Computed values

| Crystal | Symmetry | Case | Method | Remark | Result | experiment |
|---|---|---|---|---|---|---|
| ZrS2 | P21/c | (001) surface, 12.4 Å film | DFT-PBE | - | valence band maximum below the vacuum level 5.52 eV | ZrS2 (P-3m1): ionisation energy 6.9 eV (single crystal, (001) face, photoemission threshold) |
| FeCo2NiB2 | Cm | - | DFT-PBEsol | - | net magnetization 0.60 Bohr magnetons per atom | - |
| Ge5Si7 | P3m1 | - | DFT-PBEsol | - | elastic tensor component C33 193.9 GPa; elastic tensor component C44 44.53 GPa; Poisson's ratio from the Hill-averaged bulk and shear moduli 0.224; empirical Vickers hardness estimate 8.559 GPa | - |
| InSnPBr | R3m | neutral Sn on the P site (Sn_P), calculated in a cell of 28 atoms | DFT (LDA) | - | DOS within ~0.4 eV of EF 0.372 states/eV per atom | - |
| wurtzite GaN | P63mc | (10-10)-oriented surface, 13.8 Å thick | DFT-PBE | - | valence band maximum below the vacuum level 5.68 eV | GaN (P63mc): ionisation energy 7.5 eV (p-type; sum of electron affinity and band gap) |
| WTiTeSe3 | - | sheet | DFT-PBE | - | formation energy from the elements -0.59 eV/atom | - |
| CsKPtCl3Br3 | R3m | (11-20)-oriented surface, 7.5 Å thick | r2SCAN+D3(BJ)-ATM | doubtful: it includes the strain energy of another functional's geometry | specific surface energy 0.15 J m-2 | - |
| ordered Ta0.5Nb0.5N | P-6m2 | (11-20)-oriented surface, 5.9 Å thick | DFT-PBEsol | - | specific surface energy 2.88 J m-2 | - |
| ordered AlSe0.5S0.5 | P-6m2 | As at the S position (As_S), site fraction 1/18 | PBE+D3(BJ) | - | a-axis length 3.654 Å; c 15.94 Å; average nearest-neighbor distance at the 3-coordinate dopant site 2.415 Å; volume change per atom 0.009 % | - |
| ScGaO3 | R3c | - | DFT (LDA) | - | computed energy gap 3.90 eV | - |
| ordered Ta0.5Nb0.5Cl4 | C2 | - | PBE+D3(BJ) | - | formation energy from the elements -1.43 eV/atom | - |
| Cd2ZnTe3 | Imm2 | (1 0 0)-oriented surface, 8.9 Å thick | DFT-PBE | - | conduction band minimum below the vacuum level 3.65 eV | - |
| TiVSi4 | P2/c | (0 0 1)-oriented surface, 8.7 Å thick | MS2 | - | DOS within ~0.2 eV of EF 0.543 states/eV per atom | - |
| La2Y2Lu2O9 | P3m1 | neutral O vacancy (next to 1 Lu and 3 Y), 45-atom cell, from the pure elements | MACE-MPA-0 (machine-learned potential) | - | ΔEf 5.93 eV | - |
| D024 TiNi3 | - | - | r2SCAN+rVV10 | - | computed energy gap 0.00 eV | - |
| P2TaNbO8 | Immm | - | DFT-PBEsol | doubtful: the cell and its end members may not have kept one structure | mixing energy relative to PTaO4 and PNbO4 in the Cmmm structure -3.843 meV atom⁻¹ | - |
| MoB | I41/amd | (1 1 0)-oriented surface, 4.4 Å thick | DFT-r2SCAN | doubtful: it includes the strain energy of another functional's geometry | specific surface energy 2.75 J m-2 | - |
| CuZn | R-3m | (10-10)-oriented surface, 3.8 Å thick | DFT-PBE | - | computed energy gap 0.00 eV | bulk CuZn (Pm-3m): band gap 0 eV (metallic, no gap) |
| PdSe | P63/mmc | (11-20)-oriented surface, 5.7 Å thick | DFT-r2SCAN | - | mean nearest-neighbour (NN) spacing 2.530 Å; distance between the top and bottom atomic planes of the slab 3.734 Å; min. internuclear distance 2.527 Å | - |
| BiSb3Se3Te3 | Pm | neutral native Bi interstitial (Bi_i), calculated in a cell of 40 atoms | PBE+D3(BJ) | - | maximum host-atom displacement 2.400 Å | - |
| YVO4 | I41/amd | - | DFT-PBEsol | - | computed energy gap 2.95 eV | band gap 3.5 eV (host of activated phosphor) |
| TaMoSe4 | C2/m | two-dimensional crystal, 2 layers thick | PBE+D3(BJ) | - | DOS within ~0.2 eV of EF 0.588 states/eV per atom | - |
| Hg3Bi2S2Cl8 | C2/m | - | PBEsol+D3(BJ) | doubtful: it includes the strain energy of another functional's geometry | formation energy from the elements -0.86 eV/atom | - |
| SnS2 | - | sheet | DFT-r2SCAN | - | valence band maximum below the vacuum level 7.14 eV | - |